ScTi2BiO6 (R3) by SevenNet-0 (machine-learned potential) (remark: doubtful: it relaxed to a cell whose proportions differ from the given one's by over 8%; without LO-TO splitting) -> highest zone-center phonon frequency 464 cm⁻¹
TlGaAs2 (#123) by DFT (PBEsol) (remark: without LO-TO splitting) -> highest zone-center phonon frequency 140 cm⁻¹
A15 V3Ir by DFT (PBE) (remark: without LO-TO splitting) -> highest zone-center phonon frequency 325 cm⁻¹
TaW (#65), ε_biax = -1.2% in the (001) plane by EAM (force field) (remark: without LO-TO splitting) -> highest zone-center phonon frequency 198 cm⁻¹
Li2HgBi (#216) by AM05 (remark: without LO-TO splitting) -> highest zone-center phonon frequency 267 cm⁻¹
GeSi3 (#10), ε_biax = -1.6% in the (100) plane by GFN1-xTB (tight binding) (remark: without LO-TO splitting) -> highest zone-center phonon frequency 454 cm⁻¹ [experiment: Si0.75Ge0.25 (diamond-type random alloy, Fd-3m): highest zone-centre phonon = 502 cm⁻¹ (film, 300 K, Raman scattering)]
SnSi3 (#160), uniaxial strain ε = +1% along [11-20] by AM05 (remark: without LO-TO splitting) -> highest zone-center phonon frequency 469 cm⁻¹
Li6ZnO4 (#137), ε_biax = +0.5% in the (001) plane by rigid-ion Morse (force field) (remark: without LO-TO splitting) -> highest zone-center phonon frequency 730 cm⁻¹